NaVO2F2 (P2/c, no. 13) by r²SCAN → cell volume per atom 12.2 Å^3/atom [lab value: NaVO2F2 (P21): volume = 12.96 Å³/atom (diffraction)]
Ca6TeS5 (C2/m, no. 12) by HSE06 → cell volume per atom 24.6 Å^3/atom
Ba3InRu2O9 (P6_3/mmc, no. 194) by r²SCAN → cell volume per atom 14.1 Å^3/atom [lab value: volume = 14.11 Å³/atom (diffraction)]
SrAgGe (P-6m2, no. 187) by r²SCAN → cell volume per atom 24.9 Å^3/atom
Na5Au10Ga16 (P6_3/m, no. 176) by r²SCAN → cell volume per atom 18.5 Å^3/atom [lab value: volume = 18.51 Å³/atom (293 K, diffraction)]
B2 FeCo by r²SCAN → cell volume per atom 11.4 Å^3/atom [lab value: volume = 11.66 Å³/atom (diffraction)]
Li7SbO6 (R3, no. 146) by r²SCAN → cell volume per atom 9.2 Å^3/atom [lab value: volume = 9.05 Å³/atom (diffraction)]
Heusler Co2MnGa by r²SCAN → cell volume per atom 11.4 Å^3/atom
In3AlN4 (Pmn2_1, no. 31) by r²SCAN → cell volume per atom 14.1 Å^3/atom
Li4Cr5Ti3O16 (P2/m, no. 10) by r2SCAN+U → cell volume per atom 10.2 Å^3/atom
NbCuAl (Amm2, no. 38) by r²SCAN → cell volume per atom 14.5 Å^3/atom
Mg4TeSe2S (Pmn2_1, no. 31) by r²SCAN → cell volume per atom 27.0 Å^3/atom